DFT results

r2SCAN run on Ti₂AsTe₂ (space group No. 166) finished: volume per atom = 24 Å³/atom
r2SCAN+rVV10 run on ordered K₀.₂₅Na₀.₇₅AlSiO₄ (space group No. 173) finished: volume per atom = 13 Å³/atom [experiment: volume 13.02 Å³/atom (diffraction)]
r2SCAN+U+rVV10 run on Sr₄V₄O₁₁ (space group No. 5) finished: volume per atom = 13 Å³/atom
r2SCAN run on CaPtO3 (space group Cmcm) finished: volume per atom = 11 Å³/atom [experiment: volume 11.40 Å³/atom (diffraction)]
r2SCAN run on FeB-type LaSi finished: volume per atom = 26 Å³/atom [experiment: volume 25.16 Å³/atom (diffraction)]
PBEsol run on α-Ta₅Si₃ finished: volume per atom = 16 Å³/atom [experiment: volume 15.44 Å³/atom (diffraction)]
r2SCAN run on rocksalt InP finished: volume per atom = 21 Å³/atom [experiment: InP (F-43m): volume 25.03 Å³/atom (diffraction)]
r2SCAN run on Sc2Cr2TiO8 (space group C2/m) finished: volume per atom = 11 Å³/atom